First-principles data

[DFT-r2SCAN] ScMg6Ag in P4/mmm: shear modulus = 28.5 GPa, Young's modulus = 71.3 GPa, Poisson ratio = 0.25, density = 2.92 g/cm³, hydrostatic bulk modulus = 47.7 GPa, universal anisotropy index = 2.4
[DFT-r2SCAN] Ti2O(PO4)2 in P-1: shear modulus = 19.5 GPa, Young's modulus = 47.5 GPa, Poisson ratio = 0.21, density = 2.52 g/cm³, hydrostatic bulk modulus = 11.9 GPa, universal anisotropy index = 11
[DFT-r2SCAN] La9ScSn2 in P4/mmm: shear modulus = 21.0 GPa, Young's modulus = 52.6 GPa, Poisson ratio = 0.25, density = 6.41 g/cm³, hydrostatic bulk modulus = 35.0 GPa, universal anisotropy index = 0.48
[DFT-r2SCAN] Ir3Zn in I4/mmm: shear modulus = 136 GPa, Young's modulus = 355 GPa, Poisson ratio = 0.30, density = 19.1 g/cm³, hydrostatic bulk modulus = 301 GPa, universal anisotropy index = 0.33
[r²SCAN+U] CrTaO4 in P21/c: shear modulus = 115 GPa, Young's modulus = 295 GPa, Poisson ratio = 0.29, density = 7.51 g/cm³, hydrostatic bulk modulus = 230 GPa, universal anisotropy index = 1.6; vs measured: CrTaO4 (alloy, P42/mnm): shear modulus 107 GPa, Young's modulus 268 GPa, bulk modulus 181 GPa
[r²SCAN+rVV10] Nb3TeI7 in P3m1: shear modulus = 17.9 GPa, Young's modulus = 44.4 GPa, Poisson ratio = 0.24, density = 6.07 g/cm³, hydrostatic bulk modulus = 24.2 GPa, universal anisotropy index = 2.8
[r²SCAN+rVV10] MgCdSeS in P3m1: shear modulus = 16.7 GPa, Young's modulus = 45.5 GPa, Poisson ratio = 0.36, density = 4.05 g/cm³, hydrostatic bulk modulus = 55.7 GPa, universal anisotropy index = 0.19
[DFT-r2SCAN] RuSi in Immm: shear modulus = 117 GPa, Young's modulus = 302 GPa, Poisson ratio = 0.29, density = 8.07 g/cm³, hydrostatic bulk modulus = 236 GPa, universal anisotropy index = 0.76; vs measured: RuSi (FeSi type, P213): density 8.25 g/cm³
[DFT-r2SCAN] Sc4CoGa3 in P4/mmm: shear modulus = 50.3 GPa, Young's modulus = 127 GPa, Poisson ratio = 0.26, density = 5.18 g/cm³, hydrostatic bulk modulus = 87.9 GPa, universal anisotropy index = 1.6
[DFT-r2SCAN] Al5As3Se3 in Pmm2: shear modulus = 30.4 GPa, Young's modulus = 76.4 GPa, Poisson ratio = 0.26, density = 3.74 g/cm³, hydrostatic bulk modulus = 52.4 GPa, universal anisotropy index = 1.0
[DFT-r2SCAN] CoP2 in P21/c: shear modulus = 138 GPa, Young's modulus = 328 GPa, Poisson ratio = 0.19, density = 5.18 g/cm³, hydrostatic bulk modulus = 174 GPa, universal anisotropy index = 0.69; vs measured: density 5.08 g/cm³ (monoclinic, 300 K)
[DFT-r2SCAN] Ti4NbIn3 in I4/mmm: shear modulus = 49.1 GPa, Young's modulus = 129 GPa, Poisson ratio = 0.32, density = 7.08 g/cm³, hydrostatic bulk modulus = 117 GPa, universal anisotropy index = 2.9
[DFT-r2SCAN] Re2P in Pnma: shear modulus = 198 GPa, Young's modulus = 491 GPa, Poisson ratio = 0.24, density = 16.4 g/cm³, hydrostatic bulk modulus = 313 GPa, universal anisotropy index = 0.07; vs measured: density 16.387 g/cm³ (X-ray), bulk modulus 304 GPa (powder)
[DFT-r2SCAN] Ta2MoRh in Fm-3m: shear modulus = 105 GPa, Young's modulus = 276 GPa, Poisson ratio = 0.32, density = 14.4 g/cm³, hydrostatic bulk modulus = 250 GPa, universal anisotropy index = 0.02
[DFT-r2SCAN] Y5Mg13Cu5 in Cmcm: shear modulus = 24.5 GPa, Young's modulus = 63.6 GPa, Poisson ratio = 0.30, density = 3.57 g/cm³, hydrostatic bulk modulus = 52.3 GPa, universal anisotropy index = 4.4
[DFT-r2SCAN] Ti2Pd2GaBi in I-42d: shear modulus = 45.3 GPa, Young's modulus = 121 GPa, Poisson ratio = 0.34, density = 8.46 g/cm³, hydrostatic bulk modulus = 123 GPa, universal anisotropy index = 0.40
[DFT-r2SCAN] YOsB4 in Pbam: shear modulus = 194 GPa, Young's modulus = 460 GPa, Poisson ratio = 0.19, density = 8.74 g/cm³, hydrostatic bulk modulus = 244 GPa, universal anisotropy index = 0.05
[DFT-r2SCAN] MnNi6Ga in P4/mmm: shear modulus = 92.0 GPa, Young's modulus = 238 GPa, Poisson ratio = 0.29, density = 8.90 g/cm³, hydrostatic bulk modulus = 193 GPa, universal anisotropy index = 1.2
[DFT-r2SCAN] HfTiCo2Ir2Al2 in P-4m2: shear modulus = 100 GPa, Young's modulus = 259 GPa, Poisson ratio = 0.29, density = 11.5 g/cm³, hydrostatic bulk modulus = 202 GPa, universal anisotropy index = 0.39
[DFT-r2SCAN] TaZnAl in Amm2: shear modulus = 118 GPa, Young's modulus = 287 GPa, Poisson ratio = 0.22, density = 10.1 g/cm³, hydrostatic bulk modulus = 168 GPa, universal anisotropy index = 0.03
[DFT-r2SCAN] HgBeSe2 in Pna21: shear modulus = 28.9 GPa, Young's modulus = 75.2 GPa, Poisson ratio = 0.30, density = 6.81 g/cm³, hydrostatic bulk modulus = 62.9 GPa, universal anisotropy index = 0.23
[DFT-r2SCAN] MgCo6GaC2 in Fm-3m: shear modulus = 98.5 GPa, Young's modulus = 255 GPa, Poisson ratio = 0.29, density = 7.44 g/cm³, hydrostatic bulk modulus = 206 GPa, universal anisotropy index = 0.14
[DFT-r2SCAN] Cu2CdGeSe2S2 in C2: shear modulus = 27.2 GPa, Young's modulus = 72.4 GPa, Poisson ratio = 0.33, density = 5.19 g/cm³, hydrostatic bulk modulus = 70.1 GPa, universal anisotropy index = 0.90
[r²SCAN+rVV10] ZrGeTeSe3 in Cmc21: shear modulus = 20.7 GPa, Young's modulus = 50.2 GPa, Poisson ratio = 0.21, density = 5.66 g/cm³, hydrostatic bulk modulus = 24.9 GPa, universal anisotropy index = 1.7